Computed values

Formula & Space group & Case & Theory & V/N [A^3/atom] & experimental value \\
\hline
Ag2ScF5 & Immm & at 6 GPa & PBEsol & 13.1 & - \\
IrNiSb & P4/nmm & - & PET-OMat-S (machine-learned potential) & 15.8 & - \\
cubic W$_{3}$Sn & Pm$\bar{3}$n & - & HSE06 & 16.6 & - \\
hexagonal Mo$_{3}$Ru$_{2}$Ni & P$\bar{6}$m2 & - & r2SCAN & 14.1 & - \\
wurtzite BAs & P63mc & - & PBEsol & 13.6 & BAs (F-43m): volume 13.63 Å³/atom (diffraction) \\
cubic Cr$_{2}$Rh & Fd$\bar{3}$m & - & rev-vdW-DF2 & 12.1 & - \\
tetragonal AgMn$_{2}$InTe$_{4}$ & I$\bar{4}$2m & biaxially strained by -1.5% in the (001) plane & MACE-MPA-0+D3(BJ) (machine-learned potential) & 31.8 & - \\
monoclinic Na$_{2}$LiI$_{3}$Br$_{6}$ & C2/m & - & AM05 & 37.0 & - \\
Al2B3N5 & I-4m2 & -1% biaxial strain in the (100) plane & r2SCAN & 7.4 & - \\
tetragonal Fe$_{4}$HfSi$_{3}$ & P4/mmm & biaxially strained by -3% in the (001) plane & MACE-MPA-0 (machine-learned potential) & 11.2 & - \\
tetragonal Zr$_{2}$Ga & I4/mcm & - & HSE06 & 20.3 & volume 20.39 Å³/atom (diffraction) \\
tetragonal CaMg$_{3}$Rh$_{4}$N$_{4}$ & I4/mmm & - & r2SCAN+D3(BJ)-ATM & 13.1 & - \\
Ta6TeS3 & Amm2 & - & rVV10 & 19.9 & - \\
cubic LiMgPtP & F$\bar{4}$3m & - & HSE06 & 14.1 & - \\
zinc-blende InSb & F-43m & +1.2% uniaxial strain along [001] & r2SCAN & 35.4 & unstrained InSb (F-43m): volume 34.12 Å³/atom (diffraction) \\
tetragonal TiVGe & I4/mmm & -0.5% uniaxial deformation along [100] & HSE06 & 14.8 & - \\
Ti2Ru3Bi2 & R3m & - & PET-MAD-S 1.6 (machine-learned potential) & 17.8 & - \\
tetragonal Sc$_{2}$HfInC & P4/mmm & +1% uniaxial deformation along [110] & PBEsol & 18.1 & - \\
orthorhombic TaNi$_{2}$Al & Immm & - & r2SCAN & 13.1 & - \\
cubic GeAs$_{2}$ & Pa$\bar{3}$ & - & r2SCAN & 20.7 & - \\
orthorhombic NiSiGe & Pmn2$_{1}$ & - & HSE06 & 14.3 & - \\
ThCs$_2$Br$_5$I & #107 & uniaxial strain ∥ [100]: -1.6% & HSE06 & 43.7 & - \\
pyrite-type SiN$_{2}$ & - & +1% uniaxial deformation along [111] & PBEsol & 7.4 & - \\
tetragonal Li$_{2}$BaS$_{2}$ & I4/mmm & - & rSCAN & 20.2 & - \\